* AlNbO4 in #60: r²SCAN hole mass (harmonic mean over directions) 1.482 m_e
* ordered BaTe0.5S0.5 in #123: WC hole mass (harmonic mean over directions) 0.380 m_e
* Cs2Te3 in Cmc21: revTPSS hole mass (harmonic mean over directions) 1.135 m_e
* luzonite-type InGa3P4 in P-43m: GGA-PBEsol hole mass (harmonic mean over directions) 0.198 m_e, highest zone-centre vibration of the computed cell 356.9 cm⁻¹, energy of mixing from GaP and InP in the F-43m structure 21.04 meV/atom
* Zr3SnC4 in #215: GGA-PBEsol hole mass (harmonic mean over directions) 0.927 m_e, shear modulus (Hill average) 38.89 GPa, Young's modulus (Hill average) 107.1 GPa, highest zone-centre vibration of the computed cell 669.1 cm⁻¹, energy of mixing from ZrC and SnC in the F-43m structure 81.78 meV/atom
* BaSrHf2O6 in Cmmm: optB88-vdW hole mass (harmonic mean over directions) 1.248 m_e
* Be2Mg3O5 in Imm2: GGA-PBEsol (remark: doubtful) hole mass (harmonic mean over directions) 1.105 m_e
* ordered W0.5Mo0.5O3 in #31, nanosheet, 1 layer: r2SCAN+rVV10 hole mass (harmonic mean over directions) 1.153 m_e
* CsRbSnIBr5 in #44: GGA-PBEsol hole mass (harmonic mean over directions) 0.859 m_e, highest zone-centre vibration of the computed cell 204.7 cm⁻¹, energy of mixing from CsRbSnI6 and CsRbSnBr6 in the F-43m structure 5.285 meV/atom
* SnGeSi10 in #6: revPBE (remark: doubtful: the gap is so narrow that the bands may be inverted) hole mass (harmonic mean over directions) 0.252 m_e
* SiS2 in P42/nmc: RPBE+D3 hole mass (harmonic mean over directions) 1.004 m_e
* RbK3Se2Br12 in P-4m2: PBEsol+D3(BJ) (remark: doubtful) hole mass (harmonic mean over directions) 1.159 m_e
* ordered InTe0.5Se0.5 in #186, nanosheet, 1 layer: r2SCAN+D3(BJ) hole mass (harmonic mean over directions) 0.239 m_e
* NbSeSBr2 in #8: rev-vdW-DF2 hole mass (harmonic mean over directions) 1.629 m_e
* 2H-WSSe, nanosheet, 3 layers: PBE+D3(BJ) hole mass (harmonic mean over directions) 1.003 m_e
* ordered Cs0.25Rb0.75F in #221: GGA-PBEsol (remark: doubtful) hole mass (harmonic mean over directions) 1.579 m_e
* Sn2GeS2Se4 in #8, nanosheet, 1 layer: LDA hole mass (harmonic mean over directions) 0.367 m_e
* ordered Al0.5In0.5ScO3 in #8: GGA-PBEsol hole mass (harmonic mean over directions) 2.056 m_e
* ordered LuAl0.5Ga0.5O3 in #8: GGA-PBEsol (remark: doubtful) hole mass (harmonic mean over directions) 1.335 m_e
* ordered SrTi0.5Hf0.5O3 in #87: r²SCAN (remark: doubtful) hole mass (harmonic mean over directions) 1.874 m_e
* TiO2 in #180: vdW-DF-cx (remark: doubtful) hole mass (harmonic mean over directions) 1.666 m_e; vs experiment: TiO2 (anatase, I41/amd): hole mass 0.8 m_e (298 K)
* Cd8Zn4Se3S5Te4 in P1: PBE+D3 hole mass (harmonic mean over directions) 0.264 m_e
* ordered Mg0.75Zn0.25SiN2 in #1: GGA-PBEsol hole mass (harmonic mean over directions) 1.206 m_e, energy of mixing from ZnSiN2 and MgSiN2 in the Pna21 structure -1.290 meV/atom
* Cs4LiAgV2O8 in #8: r2SCAN+rVV10 (remark: doubtful) hole mass (harmonic mean over directions) 8.431 m_e
* ordered BiSeI0.75Br0.25 in #6: MS2 hole mass (harmonic mean over directions) 1.530 m_e
* ordered ZnSe0.5Te0.5 in #156: GLLB-SC hole mass (harmonic mean over directions) 0.269 m_e
* epsilon-InSe: PBE+D3(BJ) (remark: doubtful: the gap is so narrow that the bands may be inverted) hole mass (harmonic mean over directions) 0.101 m_e; vs experiment: InSe (gamma-rhombohedral, R3m): hole mass 0.17 m_e (along c, quoted measured value from earlier work)
* ZrSn2Se3S3, nanosheet: rSCAN hole mass (harmonic mean over directions) 0.340 m_e
* ordered Si0.25Ge0.75O2 in #143: AM05 hole mass (harmonic mean over directions) 2.383 m_e
* ordered HfGe0.5Si0.5O4 in #82: GGA-PBEsol (remark: doubtful) hole mass (harmonic mean over directions) 1.449 m_e
* ordered LaGa0.5Al0.5O3 in #87: revPBE+D3(BJ) hole mass (harmonic mean over directions) 1.218 m_e
* Cd5ZnSe3Te3 in #8: r²SCAN hole mass (harmonic mean over directions) 0.252 m_e